Computed values

## NaO (sodium peroxide) (P4_2/mmc)
DFT-LDA results
V/N: 15.3 Å³/atom
measured: NaO (P-62m): volume = 12.48 Å³/atom (diffraction)

## C2HgMgO6 (R-3)
GGA-PBE results
V/N: 11.1 Å³/atom

## Hg2Zn2S3Se (Pm)
Stillinger-Weber (force field) results
V/N: 23.1 Å³/atom

## B1 indium nitride
DFT-LDA results
V/N: 12.2 Å³/atom
measured: InN (P63mc): volume = 15.39 Å³/atom (diffraction)

## fluorite-type magnesium fluoride
r2SCAN+D3(BJ) results
V/N: 9.8 Å³/atom
measured: MgF2 (P42/mnm): volume = 10.73 Å³/atom (diffraction)

## Ni2Al5 (R-3m), -0.8% biaxial strain in the (0001) plane
DFT-LDA results
V/N: 13.4 Å³/atom

## hafnium titanium carbide Hf4TiC5 (Immm)
r²SCAN results
V/N: 12.0 Å³/atom

## Al2GeO6Sn (R3), biaxial ε∥ = +2.4%, (0001) plane
GGA-PBEsol results
V/N: 10.6 Å³/atom